DFT results

## carbon dioxide in Pnma, under 1.5 GPa pressure
HSE06+D3 results
cell volume per atom: 13.3 Å3/atom
expt.: CO2 (Pa-3) at ambient pressure: volume = 14.82 Å³/atom (150 K, diffraction)

## Ir<sub>8</sub>Fe<sub>3</sub> in C2/m
MACE-MPA-0 (machine-learned potential) results
remark: without LO-TO splitting
highest-frequency Γ mode without LO–TO splitting: 204 1/cm